First-principles data

Within LDA, the (11-20) HfTaN$_2$ surface in No. 187 (film thickness 9.0 Å) is found to have an E$_{vac}$ − E$_F$ of 4.3 eV. P substituting for C in a sheet of C (2.08% P) was studied in rSCAN (remark: doubtful), where its E$_{vac}$ − E$_F$ equals 4.4 eV. A (10-10) film of MoC (about 8 Å thick, with As for the outermost C) was studied in GGA-PBEsol, where its E$_{vac}$ − E$_F$ equals 5.0 eV. The (110) surface of VNbO4 in I41md (7.0 Å film) was studied in WC, where its E$_{vac}$ − E$_F$ equals 4.9 eV. A 2D slab of vulcanite (CuTe) in No. 59 (3 monolayers) was studied in revPBE+D3(BJ), where its E$_{vac}$ − E$_F$ equals 4.3 eV. Within GGA-PBEsol, the (010) PtPdSi$_2$ surface in No. 11 (film thickness 3.6 Å) is found to have an E$_{vac}$ − E$_F$ of 5.0 eV. Within GGA-PBEsol, a (001) film of Hf3C2N (about 14 Å thick, with B for the outermost C) is found to have an E$_{vac}$ − E$_F$ of 4.7 eV. The (001) surface of δ′-Ti2N in I41/amd (6.6 Å film) was studied in r²SCAN, where its E$_{vac}$ − E$_F$ equals 3.6 eV. the (010) TaIrSi surface in No. 62 (film thickness 5.7 Å) was studied in optB88-vdW, where its E$_{vac}$ − E$_F$ equals 5.0 eV. Within PW91, the (110) CoFe$_3$ surface in No. 123 (film thickness 7.9 Å) is found to have an E$_{vac}$ − E$_F$ of 4.6 eV. the (100) WRuN surface in No. 129 (film thickness 4.2 Å) was studied in GGA-PBEsol, where its E$_{vac}$ − E$_F$ equals 4.7 eV. Within GGA-PBE, the (010) surface of TiTaAl4 in Amm2 (7.9 Å film) is found to have an E$_{vac}$ − E$_F$ of 4.3 eV. the (001) rock-salt NbC surface in No. 225 (film thickness 6.7 Å) was studied in PW91, where its E$_{vac}$ − E$_F$ equals 3.6 eV. In the lab, NbC (Fm-3m) shows a work function of 3.8 eV. the (110) CrB-type ZrNi surface (film thickness 9.4 Å) was studied in GGA-PBE, where its E$_{vac}$ − E$_F$ equals 3.0 eV. A 2D slab of MoReS$_4$ in No. 6 (2 monolayers) was studied in PBE+SOC, where its E$_{vac}$ − E$_F$ equals 4.4 eV. the (110) NaAgO surface in No. 216 (film thickness 10.1 Å) was studied in RPBE, where its E$_{vac}$ − E$_F$ equals 3.4 eV. A slab cut parallel to the (001) plane of RuCoSi$_2$ (~9 Å thick, outermost Ru replaced by Pt) was studied in GGA-PBE, where its E$_{vac}$ − E$_F$ equals 4.8 eV. the (100) NiAl surface in No. 12 (film thickness 21.4 Å) was studied in GGA-PBEsol, where its E$_{vac}$ − E$_F$ equals 4.5 eV. When NiAl (Pm-3m) is measured, the work function is 4.8 eV (single crystal, (110) face). Within PW91, the (100) beta-MnO$_2$ surface in No. 136 (film thickness 8.9 Å) (remark: not the ground state) is found to have an E$_{vac}$ − E$_F$ of 6.8 eV. When MnO2 (β, P42/mnm) is measured, the work function is 5.38 eV (pyrolytic, high vacuum after heat treatment). Within LDA, the (001) CoB surface in No. 62 (film thickness 3.9 Å) is found to have an E$_{vac}$ − E$_F$ of 5.5 eV. Within GGA-PBE, a cadmium-for-bismuth substitution ($\mathrm{Cd_{Bi}}$) (site 2 of 2) in a sheet of ScBi$_2$SbTe$_6$ (1 out of 4) (remark: doubtful) is found to have an E$_{vac}$ − E$_F$ of 5.0 eV. The (11-20) surface of PtCoO2 in R-3m (5.6 Å film) was studied in LDA, where its E$_{vac}$ − E$_F$ equals 5.0 eV. Within r²SCAN, the (100) SrCu$_2$Sb$_2$ surface in No. 129 (film thickness 4.6 Å) is found to have an E$_{vac}$ − E$_F$ of 4.0 eV. the (010) TaPtAl$_2$ surface in No. 26 (film thickness 5.7 Å) was studied in GGA-PBEsol, where its E$_{vac}$ − E$_F$ equals 4.0 eV. A 2D slab of HfTe$_2$ in No. 164 (3 monolayers) was studied in revPBE, where its E$_{vac}$ − E$_F$ equals 4.6 eV. Within GGA-PBEsol, the (100) LaRhGe$_3$ surface in No. 107 (film thickness 6.6 Å) is found to have an E$_{vac}$ − E$_F$ of 4.0 eV. Within GGA-PBEsol, the (11-20) hexagonal close-packed Zr surface (film thickness 8.1 Å) is found to have an E$_{vac}$ − E$_F$ of 2.5 eV. Measurements on Zr (P63/mmc) find a work function of 4.06 eV. The (110) surface of fluorite-type CoSi2 in Fm-3m (5.6 Å film) was studied in GGA-PBEsol, where its E$_{vac}$ − E$_F$ equals 5.0 eV. In experiments on CoSi2 (Fm-3m), the work function is 4.4 eV (approximate mid-value of reported values). Within GGA-PBEsol, the (110) Nb$_2$VCN$_2$ surface in No. 139 (film thickness 6.5 Å) is found to have an E$_{vac}$ − E$_F$ of 3.4 eV. the (11-20) HfWC surface in No. 156 (film thickness 6.2 Å) was studied in r²SCAN, where its E$_{vac}$ − E$_F$ equals 3.4 eV. the (11-20) Pb$_2$SnSe$_3$ surface in No. 164 (film thickness 10.7 Å) was studied in GGA-PBEsol, where its E$_{vac}$ − E$_F$ equals 4.3 eV. the (110) TaNb$_3$ surface in No. 225 (film thickness 4.7 Å) was studied in GGA-PBE, where its E$_{vac}$ − E$_F$ equals 4.5 eV.